compound, symmetry, case, functional, remark, result, measured
TiSe, P63/mmc, -, MACE-MPA-0 (machine-learned potential), -, V/N 17.3 A^3/atom, volume 17.06 Å³/atom (diffraction)
Al4LuPd5, P4/mmm, -, r2SCAN+SOC, doubtful, mean density of states in a window of roughly ±0.2 eV centred on EF 0.361 states/eV per atom, -
ordered ZnTe0.5Se0.5, P-4m2, -, r2SCAN meta-GGA, -, directionally averaged hole effective mass (harmonic mean) 0.259 m₀, -
RuCo6Ag3, P3m1, +3.6% uniaxial strain along [1-100], TM, -, mean density of states in a window of roughly ±0.2 eV centred on EF 0.783 states/eV per atom; spin polarization near the Fermi level -40.29 %; highest spin moment of any atom 1.800 Bohr magnetons, -
CRu6Zr2, Fm-3m, -, PET-MAD-S 1.6 (machine-learned potential), -, Voigt–Reuss–Hill shear modulus 64.41 GPa; E_VRH 176.4 GPa; C11 259.6 GPa; C12 207.0 GPa; C44 115.5 GPa; Poisson's ratio (Voigt–Reuss–Hill average) 0.369, -
Cl3FMnTl2, Immm, -, vdW-DF2, not the ground state, highest spin moment of any atom 4.649 Bohr magnetons, -
ordered AlP0.25As0.25Sb0.5, Cm, +1.5% uniaxial strain parallel to [001], DFT (PBEsol), doubtful, me* 0.33 m₀, -
Ba2CoLaO6, Fm-3m, "(001) biaxial strain, ε = +1%", vdW-DF2, -, mean density of states in a window of roughly ±0.2 eV centred on EF 0.560 states/eV per atom; spin polarization near the Fermi level -99.65 %; highest spin moment of any atom 1.291 Bohr magnetons, -
CoCs5O2S, P4/mmm, -, DFT (PBEsol), -, density 4.276 g cm⁻³; mean nearest-neighbour distance 2.609 angstrom; lattice parameter a 5.761 angstrom; unit-cell edge length c 9.214 angstrom; average S-site bond length (12 nearest neighbors) 3.869 angstrom, -
AlGa3NSb3, R3m, -, SevenNet-l3i5 (machine-learned potential), -, V/N 24.4 A^3/atom, -
ordered Ga2Te0.75Se0.25, Amm2, -, MACE-MPA-0 (machine-learned potential), -, lowest zone-centre optic mode frequency (negative when imaginary) -73.88 cm⁻¹, -
AgSbSe, Pnma, -, DFT (PBEsol), -, V/N 28.5 A^3/atom, -
C3GeSi7Sn, Cm, -, HSE06 hybrid DFT, -, calculated band gap 0.00 eV, -
Li8Pb, I4/mmm, -, HSE12s, -, mean density of states in a window of roughly ±0.2 eV centred on EF 0.322 states/eV per atom, -
Cl6LuNa3, R-3, -, r2SCAN meta-GGA, -, bulk modulus B0 24 GPa, -
CCl2La2, P-3m1, -, r2SCAN+D3(BJ), -, me* 0.59 m₀, -